DFT results

Compound	Symmetry	System	Theory	Result	experiment
cubic Kr	Fm-3m	-	PBEsol+D3(BJ)-ATM+SOC	theoretical E_g (direct) 6.916 eV	Kr (solid, Fm-3m): band gap = 11.61 eV
MoSe2	P-6m2	-	HSE06+D3	theoretical E_g (direct) 1.984 eV; m_h* (harmonic average over directions) 1.016 m_0	MoSe2 (P63/mmc): smallest direct gap = 1.57 eV (300 K, A exciton transition energy, exciton binding not added), hole mass = 0.6 m_e (monolayer, 80 K, micro-ARPES)
monoclinic Sc2ZnAg2S5	Cm	-	GW (G₀W₀@r²SCAN)	theoretical E_g (direct) 2.845 eV	-
monoclinic HfSnS2Se2	C2/m	-	HSE06+D3(BJ)	theoretical E_g (direct) 1.288 eV	-
LiLuPdGe	F-43m	-	HSEsol	theoretical E_g (direct) 1.134 eV; m_h* (harmonic average over directions) 0.188 m_0	-
monoclinic HfCa3Sr3O8	C2/m	uniaxially strained by +1% along [001]	HSE06 hybrid DFT	theoretical E_g (direct) 5.477 eV; strain energy E_s 0.672 meV atom⁻¹; uniaxial normal stress (compression negative) 1.498 GPa	-
ZnSe	P63mc	-	TASK	theoretical E_g (direct) 2.963 eV	ZnSe (F-43m): band gap = 2.8 eV (0 K)
rhombohedral NiPt3S8	R-3m	-	HSE06+D3	theoretical E_g (direct) 1.166 eV	-